Calculated properties

V<sub>2</sub>ZnN [P6<sub>3</sub>/mmc, No. 194], at the lattice parameters of Ti<sub>2</sub>ZnN / HSE12s / computed band-gap energy 0.00 eV
MgTe [F-43m, No. 216], at the lattice parameters of MnTe / TM / computed band-gap energy 2.68 eV; vs expt.: unstrained MgTe (F-43m): band gap = 3.5 eV (quoted in the Experimental column of Table 1)
Pt<sub>5</sub>Pd [P4/mmm, No. 123] / MS1 / density of states within about 0.2 eV of the Fermi energy 1.616 states/eV per atom
BeCuGaTe<sub>3</sub> [Cm, No. 8] / SevenNet-0+D3(BJ) (machine-learned potential) / Hill-averaged shear modulus G<sub>H</sub> 13.20 GPa / Young's modulus E in the Hill approximation 36.70 GPa / isotropic Poisson ratio (VRH) 0.390 / longitudinal wave velocity of the polycrystalline aggregate 3.556 km/s / transverse acoustic velocity v<sub>T</sub> in polycrystalline form 1.508 km/s / Debye temperature from elastic constants 173.5 K